Ba2CaB2O6 (C2/m) / r²SCAN / volume 13.8 Å³/atom; vs experiment: volume = 13.76 Å³/atom (diffraction)
Mg3BO5H2F (P2_1/m) / r²SCAN+rVV10 / volume 8.9 Å³/atom
In2MgGeN4 (Pc) / r²SCAN / volume 13.5 Å³/atom
Na2LiP3O9·4H2O (P-1) / r²SCAN+rVV10 / volume 10.3 Å³/atom; vs experiment: volume = 10.72 Å³/atom (diffraction)
intermetallic MgMn6Sn6 (P6/mmm) / r²SCAN / volume 19.1 Å³/atom
Mn5Ge (manganese germanide) (Cmmm), NM calculation / r²SCAN / volume 11.0 Å³/atom
intermetallic V4AlSn (Cmmm) / r²SCAN / volume 15.3 Å³/atom
Ti3GeO8 (C222) / r²SCANh / volume 11.1 Å³/atom
Y3FeAl3Si2 (yttrium iron aluminum silicide) (P-62m) / GGA-PBEsol / volume 18.5 Å³/atom
KCu2TaSe4 (potassium copper tantalum selenide) (Ama2) / r²SCANh / volume 26.3 Å³/atom; vs experiment: volume = 25.52 Å³/atom (diffraction)
HgMg2Te2Se (Cmc2_1) / r²SCAN+rVV10 / volume 31.5 Å³/atom
Mg2HgZnS4 (I-42m) / r²SCAN / volume 22.6 Å³/atom